Crystal & Space group & Case & Theory & Result & measured \\
\hline
NbHfCo4Si4 & No. 65 & +2.4% uniaxial deformation along [100] & WC & density of states within about 0.2 eV of the Fermi level 0.533 states/eV per atom & - \\
CsKZrF6 & P312 & -1.5% biaxial strain in the (10-10) plane & PBEsol & volume 22.6 Å³/atom & - \\
In4GeSb2Te & No. 121 & - & r²SCAN & lattice constant a 6.479 Å; lattice constant c 12.97 Å; density 5.510 g/cm³; mean distance to the nearest neighbour 2.719 Å & - \\
cubic Laves phase Pd2Sr & No. 227 & - & SevenNet-l3i5 (machine-learned potential) & volume 20.9 Å³/atom & volume = 19.77 Å³/atom (diffraction) \\